Within DFT-PBEsol, β-HgS (F-43m) is found to have a longitudinal sound speed in the polycrystalline material of 3.266 km s⁻¹, a transverse acoustic velocity vT in polycrystalline form of 1.432 km s⁻¹ and an elastic-constant Debye temperature TD of 163.6 K. Experimentally, HgS (cinnabar, P3121) has a longitudinal speed of sound of 2.4 km/s and a transverse speed of sound of 1.27 km/s. Experimentally, HgS (phase not stated) has a Debye temperature of 152 K (calorimetric, extrapolated to 0 K). rock-salt AsLa was studied in DFT (LDA), where its longitudinal sound speed in the polycrystalline material equals 4.681 km s⁻¹, its transverse acoustic velocity vT in polycrystalline form equals 2.708 km s⁻¹ and its elastic-constant Debye temperature TD equals 294.6 K. Within DFT-PBEsol, B6Ta2V (#166) is found to have a longitudinal sound speed in the polycrystalline material of 7.720 km s⁻¹, a transverse acoustic velocity vT in polycrystalline form of 4.671 km s⁻¹ and an elastic-constant Debye temperature TD of 748.2 K. Within PET-OMAD-S (machine-learned potential), LiPZn (#216) (pressurized to 6 GPa) is found to have a longitudinal sound speed in the polycrystalline material of 6.523 km s⁻¹, a transverse acoustic velocity vT in polycrystalline form of 3.885 km s⁻¹ and an elastic-constant Debye temperature TD of 530.2 K. Al3BN4 (#215) was studied in DFT-PBEsol, where its longitudinal sound speed in the polycrystalline material equals 11.32 km s⁻¹, its transverse acoustic velocity vT in polycrystalline form equals 6.617 km s⁻¹ and its elastic-constant Debye temperature TD equals 1041 K. Within DFT-PBEsol, MgO (#225) (strained +6.75% in shear between [001] and [110]) is found to have a longitudinal sound speed in the polycrystalline material of 9.503 km s⁻¹, a transverse acoustic velocity vT in polycrystalline form of 5.882 km s⁻¹ and an elastic-constant Debye temperature TD of 916.4 K. Experimentally, unstrained MgO (periclase, Fm-3m) has a Debye temperature of 946 K (single crystal). Experimentally, unstrained MgO (rock salt, Fm-3m) has a longitudinal speed of sound of 9.699 km/s (298 K, Hill average from single-crystal constants, ultrasonic pulse) and a transverse speed of sound of 6.046 km/s (298 K, Hill average from single-crystal constants, ultrasonic pulse). SY (#225) (at the lattice parameters of YSe) was studied in PET-OMat-S (machine-learned potential), where its longitudinal sound speed in the polycrystalline material equals 4.198 km s⁻¹, its transverse acoustic velocity vT in polycrystalline form equals 2.107 km s⁻¹ and its elastic-constant Debye temperature TD equals 243.9 K. In experiments on unstrained SY (NaCl structure, Fm-3m), the Debye temperature is 387 K (from elastic constants, from measured elastic constants). In experiments on unstrained SY (NaCl type, Fm-3m), the longitudinal speed of sound is 5794 m/s (polycrystal) and the transverse speed of sound is 3181 m/s (polycrystal). Within DFT-PBEsol, AlB3P4 (#215) is found to have a longitudinal sound speed in the polycrystalline material of 9.890 km s⁻¹, a transverse acoustic velocity vT in polycrystalline form of 6.051 km s⁻¹ and an elastic-constant Debye temperature TD of 831.6 K. luzonite-type In0.25Ga0.75P (#215) was studied in DFT-PBEsol, where its longitudinal sound speed in the polycrystalline material equals 5.685 km s⁻¹, its transverse acoustic velocity vT in polycrystalline form equals 3.249 km s⁻¹ and its elastic-constant Debye temperature TD equals 387.6 K. Ti (#191) was studied in DFT-PBEsol, where its longitudinal sound speed in the polycrystalline material equals 6.496 km s⁻¹, its transverse acoustic velocity vT in polycrystalline form equals 3.628 km s⁻¹ and its elastic-constant Debye temperature TD equals 473.4 K. As measured, Ti (P63/mmc) has a longitudinal speed of sound of 6130 m/s (293 K), a transverse speed of sound of 3.125 km/s (298 K) and a Debye temperature of 430 K (approximate). rock-salt HfN was studied in PET-OMAD-S (machine-learned potential), where its longitudinal sound speed in the polycrystalline material equals 5.822 km s⁻¹, its transverse acoustic velocity vT in polycrystalline form equals 3.369 km s⁻¹ and its elastic-constant Debye temperature TD equals 495.1 K. In experiments on HfN (Fm-3m), the Debye temperature is 421 K (calorimetric). Al3As4B (#215) was studied in PET-OMAD-S (machine-learned potential), where its longitudinal sound speed in the polycrystalline material equals 5.801 km s⁻¹, its transverse acoustic velocity vT in polycrystalline form equals 3.263 km s⁻¹ and its elastic-constant Debye temperature TD equals 395.6 K. ordered Mo0.25W0.75 (#225) was studied in DFT-PBEsol, where its longitudinal sound speed in the polycrystalline material equals 5.476 km s⁻¹, its transverse acoustic velocity vT in polycrystalline form equals 2.955 km s⁻¹ and its elastic-constant Debye temperature TD equals 392.8 K. Within PET-OMAD-S (machine-learned potential), Nb3Sb (Pm-3n) is found to have a longitudinal sound speed in the polycrystalline material of 5.467 km s⁻¹, a transverse acoustic velocity vT in polycrystalline form of 2.995 km s⁻¹ and an elastic-constant Debye temperature TD of 379.5 K. As measured, Nb3Sb (Pm-3n) has a Debye temperature of 345 K (by calorimetry). Within DFT-PBEsol, rock-salt PbTe is found to have a longitudinal sound speed in the polycrystalline material of 3.128 km s⁻¹, a transverse acoustic velocity vT in polycrystalline form of 1.809 km s⁻¹ and an elastic-constant Debye temperature TD of 185.8 K. Measurements on PbTe (Fm-3m) find a longitudinal speed of sound of 2910 m/s (rock-salt, ultrasonic), a transverse speed of sound of 1600 m/s, or 1.6 km/s (NaCl type) and a Debye temperature of 125 K (cubic, single crystal). Within PET-OMAD-S (machine-learned potential), pyrite-type RhSe2 (#205) is found to have a longitudinal sound speed in the polycrystalline material of 4.863 km s⁻¹, a transverse acoustic velocity vT in polycrystalline form of 2.470 km s⁻¹ and an elastic-constant Debye temperature TD of 315.1 K. PtCu3 (Pm-3m) was studied in DFT-PBEsol, where its longitudinal sound speed in the polycrystalline material equals 4.678 km s⁻¹, its transverse acoustic velocity vT in polycrystalline form equals 2.184 km s⁻¹ and its elastic-constant Debye temperature TD equals 317.2 K. Ba2Hg3Sr (#164) was studied in DFT-PBEsol, where its longitudinal sound speed in the polycrystalline material equals 2.527 km s⁻¹, its transverse acoustic velocity vT in polycrystalline form equals 1.419 km s⁻¹ and its elastic-constant Debye temperature TD equals 146.7 K. Within DFT-PBEsol, ordered In0.5Al0.5N (#156) (under biaxial strain of -3.6% in the (10-10) plane) is found to have a longitudinal sound speed in the polycrystalline material of 7.091 km s⁻¹, a transverse acoustic velocity vT in polycrystalline form of 3.515 km s⁻¹ and an elastic-constant Debye temperature TD of 507.9 K. rock-salt MgS (Fm-3m) (+3% uniaxial strain along [110]) was studied in DFT-PBEsol, where its longitudinal sound speed in the polycrystalline material equals 7.337 km s⁻¹, its transverse acoustic velocity vT in polycrystalline form equals 4.441 km s⁻¹ and its elastic-constant Debye temperature TD equals 561.0 K. Within DFT-PBEsol, Cu3Ir (#221) is found to have a longitudinal sound speed in the polycrystalline material of 4.856 km s⁻¹, a transverse acoustic velocity vT in polycrystalline form of 2.235 km s⁻¹ and an elastic-constant Debye temperature TD of 327.0 K. Within PET-OMAD-S (machine-learned potential), Al4Sb3As (P-43m) is found to have a longitudinal sound speed in the polycrystalline material of 4.793 km s⁻¹, a transverse acoustic velocity vT in polycrystalline form of 2.714 km s⁻¹ and an elastic-constant Debye temperature TD of 297.8 K. Within DFT-PBEsol, zinc-blende BP (F-43m) is found to have a longitudinal sound speed in the polycrystalline material of 11.36 km s⁻¹, a transverse acoustic velocity vT in polycrystalline form of 7.380 km s⁻¹ and an elastic-constant Debye temperature TD of 1066 K. As measured, BP (F-43m) has a Debye temperature of 985 K. Within DFT-PBEsol, ScAl2N3 (I-4m2) (-1% uniaxial strain along [110]) is found to have a longitudinal sound speed in the polycrystalline material of 9.015 km s⁻¹, a transverse acoustic velocity vT in polycrystalline form of 4.530 km s⁻¹ and an elastic-constant Debye temperature TD of 667.5 K. ordered Ta0.5Nb0.5Al3 (#65) was studied in DFT-PBEsol, where its longitudinal sound speed in the polycrystalline material equals 7.004 km s⁻¹, its transverse acoustic velocity vT in polycrystalline form equals 4.367 km s⁻¹ and its elastic-constant Debye temperature TD equals 573.1 K. ZnTe (F-43m) was studied in PET-OMAD-S (machine-learned potential), where its longitudinal sound speed in the polycrystalline material equals 3.749 km s⁻¹, its transverse acoustic velocity vT in polycrystalline form equals 2.025 km s⁻¹ and its elastic-constant Debye temperature TD equals 221.5 K. As measured, ZnTe (F-43m) has a longitudinal speed of sound of 3.8 km/s (298 K) and a Debye temperature of 223 K. Within PET-MAD-S 1.6 (machine-learned potential), AgAuIn (#216) is found to have a longitudinal sound speed in the polycrystalline material of 2.773 km s⁻¹, a transverse acoustic velocity vT in polycrystalline form of 0.493 km s⁻¹ and an elastic-constant Debye temperature TD of 59.59 K. Within PET-OMAD-S (machine-learned potential), rock-salt ScBi (Fm-3m) is found to have a longitudinal sound speed in the polycrystalline material of 3.618 km s⁻¹, a transverse acoustic velocity vT in polycrystalline form of 2.085 km s⁻¹ and an elastic-constant Debye temperature TD of 232.2 K. Within DFT-PBEsol, CaPb3 (#221) is found to have a longitudinal sound speed in the polycrystalline material of 2.687 km s⁻¹, a transverse acoustic velocity vT in polycrystalline form of 1.407 km s⁻¹ and an elastic-constant Debye temperature TD of 152.9 K. Within DFT-PBEsol, antifluorite GeMg2 is found to have a longitudinal sound speed in the polycrystalline material of 5.947 km s⁻¹, a transverse acoustic velocity vT in polycrystalline form of 3.721 km s⁻¹ and an elastic-constant Debye temperature TD of 439.3 K. Experiment gives it a Debye temperature of 492 K (single crystal, from elastic constants). L12 LuPt3 was studied in PET-OMAD-S (machine-learned potential), where its longitudinal sound speed in the polycrystalline material equals 3.970 km s⁻¹, its transverse acoustic velocity vT in polycrystalline form equals 2.097 km s⁻¹ and its elastic-constant Debye temperature TD equals 274.6 K. ZnO (F-43m) was studied in PET-OMAD-S (machine-learned potential), where its longitudinal sound speed in the polycrystalline material equals 5.823 km s⁻¹, its transverse acoustic velocity vT in polycrystalline form equals 2.592 km s⁻¹ and its elastic-constant Debye temperature TD equals 382.6 K. In experiments on ZnO (P63mc), the longitudinal speed of sound is 6.33 km/s. In experiments on ZnO (wurtzite, P63mc), the transverse speed of sound is 2945 m/s, or 2.945 km/s and the Debye temperature is 416 K (calorimetric, low-temperature limit).